DFT results

* cubic inverse perovskite Ca3GeO, biaxially strained by +3% in the (001) plane: HSE12s calculated VBM–CBM gap 0.24 eV; vs experimental value: Ca3GeO (Imma): optical gap 0.8 eV (from a Tauc plot for a direct gap, at room temperature, by diffuse reflectance, on a pressed powder)
* Ba2BO3Br (P321): DFT (PBEsol) CBM effective mass 0.50 m_e